Simulation summary

Formula  Space group  Case  Functional  Remark  Result  experiment
Zr$_{8}$C$_{7}$N  Fm$\bar{3}$m  -  DFT (PBE)  -  volume 13.0 Å³/atom  -
monoclinic InSe  -  free-standing 2D crystal, thickness of 3 layers  rev-vdW-DF2  -  computed band gap 1.24 eV  InSe (gamma, layered, R3m): optical gap 1.9 eV (few layers, 2 layers, photoluminescence)
MgFeB$_{4}$ (11$\bar{2}$0) surface  P6/mmm  film thickness 7.5 Å  DFT (PBE)  -  surface energy 1.79 J/m2  -
ferruccite (NaBF4)  Cmcm  neutral F vacancy (site 2 of 2), 36-atom cell  DFT (PBEsol)  -  mean outward shift of the defect site's first shell of neighbours -0.063 Å; largest shift of a host atom 0.081 Å  -
ε-FeSi-type NiSi (001) surface  -  film thickness 8.9 Å  DFT (LDA)  doubtful: it includes the strain energy of another functional's geometry  surface energy 1.18 J/m2  -
ScInGaN$_{3}$  P3m1  -  PET-OMat-S (machine-learned potential)  -  shear modulus (Hill average) 83.61 GPa; Young's modulus (Hill average) 217.0 GPa; elastic constant C11 326.8 GPa; elastic constant C12 134.9 GPa; elastic constant C13 85.14 GPa; elastic constant C33 345.8 GPa  -
monoclinic NaOH  P21/m  (010) surface, 15.2 Å film  PBE+D4  -  electron affinity 1.48 eV  -
PdNiSi$_{2}$ (010) surface  P2$_{1}$/m  film thickness 3.4 Å  DFT (PBEsol)  -  mean distance to the nearest neighbour 2.215 Å; distance between the film's outermost nuclei 1.525 Å; shortest distance between two atoms 2.176 Å  -
rock salt BaTe (110) surface  Fm$\bar{3}$m  film thickness 19.7 Å  PET-OMAD-S+D3(BJ) (machine-learned potential)  -  surface energy 0.72 J/m2  -
Co$_{3}$Zn$_{2}$O$_{8}$  P6$_{3}$mc  -  DFT (r2SCAN)  -  formation energy -1.31 eV/atom  -
AlB2-type MnB2  P6/mmm  neutral B interstitial, 24-atom cell  revTPSS  -  density of states within about 0.4 eV of the Fermi level 0.325 states/eV per atom; spin polarisation near the Fermi level 6.98 %; net spin moment of the cell 0.758 μB; largest spin moment on one atom 2.376 μB  -
IrNiSi$_{2}$  Pmm2  -  SevenNet-0 (machine-learned potential)  -  lowest optical phonon at the zone centre (negative if imaginary) 109.9 cm⁻¹  -
ordered Hf$_{0.5}$Ti$_{0.5}$S$_{2}$  Pc  -  PET-OMAD-S (machine-learned potential)  without LO-TO splitting  highest zone-center phonon frequency 398 cm-1  -
ScCoSi  Fmmm  -  DFT (PBE)  -  formation energy -0.38 eV/atom  -
Sn3S2Se4  C2/m  sheet, 2 layers  DFT (LDA)  -  ionization energy 6.21 eV  -
RuPdSi$_{4}$ (11$\bar{2}$0) surface  R$\bar{3}$m  film thickness 4.0 Å  PET-OMat-S (machine-learned potential)  -  surface energy 1.07 J/m2  -
Cu$_{2}$WS$_{2}$Se$_{2}$  P2  -  PBE+D3(BJ)  without LO-TO splitting  highest zone-center phonon frequency 438 cm-1  -
ordered Mg$_{0.5}$Zn$_{0.5}$O (010) surface  Cmmm  film thickness 3.9 Å  PBE+D3  -  work function 4.40 eV  -
YSc$_{7}$In$_{4}$N$_{12}$  I4mm  -  DFT (r2SCAN)  -  density 5.887 g/cm³; mean distance to the nearest neighbour 2.251 Å; lattice constant a 4.587 Å; lattice constant c 27.65 Å; mean distance from Sc to its 6 nearest neighbours 2.284 Å; mean distance from Y to its 6 nearest neighbours 2.333 Å  -
CuSiO3  Pmma  sheet, 1 layer  PBE+D3(BJ)  not the ground state  ionization energy 6.16 eV  -
ordered Ta$_{0.5}$Nb$_{0.5}$C  P4/mmm  Cr$_\text{Nb}$, site fraction 1/8  PET-OMat-S (machine-learned potential)  -  substitution energy 1.65 eV  -
TiGeO$_{4}$ (001) surface  I4$_{1}$/a  film thickness 5.1 Å  DFT (PBEsol)  -  electron affinity 4.63 eV  -
Al$_{3}$Sb$_{2}$As (11$\bar{2}$0) surface  P3m1  film thickness 6.4 Å  HSE06@PBE  -  computed band gap 0.69 eV  -
Zr$_{2}$TiN$_{3}$ (110) surface  I4/mmm  film thickness 9.0 Å  DFT (PBE)  -  surface energy 1.30 J/m2  -
Li$_{9}$Al$_{4}$ (001) surface  C2/m  film thickness 15.5 Å  DFT (PBEsol)  -  surface energy 0.75 J/m2  -
CuPt-ordered Ga$_{0.5}$Al$_{0.5}$As (11$\bar{2}$0) surface  -  film thickness 4.1 Å  PBE+D3(BJ)  -  ionization energy 5.42 eV  -
Ga$_{4}$PAs$_{2}$Sb  Pm  Sb$_\text{As}^{×}$ (site 1 of 2), (001) biaxial strain ε = -2.4% (indexed on the ordered crystal's axes), 32 atoms per cell, elemental reference states  DFT (PBE)  -  formation energy 0.59 eV  -
W$_{2}$CuAl$_{5}$  Cmmm  Cr$_\text{W}$ (next to 12 Al), 25% Cr doping, +1.6% biaxial strain in the (110) plane  DFT (PBE)  -  lattice constant a 5.309 Å; lattice constant b 5.435 Å; lattice constant c 8.382 Å; mean distance from the doped site to its 12 nearest neighbours 2.816 Å; change in volume per atom -0.458 %  -
ordered Mg$_{0.75}$Zn$_{0.25}$O  Pm$\bar{3}$m  -  hybrid DFT (HSE06)  doubtful: it includes the strain energy of another functional's geometry  energy of mixing from MgO and ZnO in the Fm-3m structure -3.161 meV/atom  -
Pt$_{3}$SSe$_{3}$Te$_{2}$  P3m1  -  PBE+D3(BJ)  -  lattice constant a 3.846 Å; lattice constant c 14.59 Å  -
stishovite (SiO2)  P42/mnm  Nb substituting for Si, 1 in 8  DFT (LDA)  -  net spin moment of the cell 1 μB; largest spin moment on one atom 0.736 μB  -
Cs2PdI6  I4/mmm  (100) surface, 8.9 Å film  HSE06@PBE  -  computed band gap 1.65 eV  -